First-principles data

When NbS4 (P-1, no. 2) is calculated with HSEsol, the volume is 25.0 Å³/atom.
We ran r2SCAN meta-GGA on V2Co3Si (P6_3/mmc, no. 194) (without spin polarization) and found that its volume is 11.2 Å³/atom.
When La2HgSb4 (P-4m2, no. 115) is calculated with r2SCAN meta-GGA, the volume is 30.4 Å³/atom.
We ran DFT (PBE) on Ta3PdH3 (P4/mmm, no. 123) and found that its volume is 10.7 Å³/atom.
When PbHfS3 (Pnma) is calculated with DFT (PBE), the volume is 25.0 Å³/atom. When it is measured, the volume is 23.40 Å³/atom (diffraction).
We ran r2SCAN+rVV10 on Cs4HgSb2 (R-3m, no. 166) and found that its volume is 53.5 Å³/atom.
When GaI2Br (C2/m) is calculated with optB86b-vdW, the volume is 39.7 Å³/atom.
We ran r2SCAN meta-GGA on Mg2MnPBr3 (Pmm2, no. 25) and found that its volume is 28.0 Å³/atom.
When GdNi2Ge2 (I4/mmm, no. 139) is calculated with DFT (PBE), the volume is 16.5 Å³/atom.
When Ni4SnGe (Pmn21) is calculated with r2SCAN meta-GGA, the volume is 12.7 Å³/atom.
When arsenic(III) selenide (As2Se3) (C2, no. 5) is calculated with rev-vdW-DF2, the volume is 25.8 Å³/atom. Experiment gives As2Se3 (P21/c) a volume of 25.93 Å³/atom (diffraction).
When LiEu2Pt3 (R-3m) is calculated with r2SCAN meta-GGA, the volume is 18.9 Å³/atom.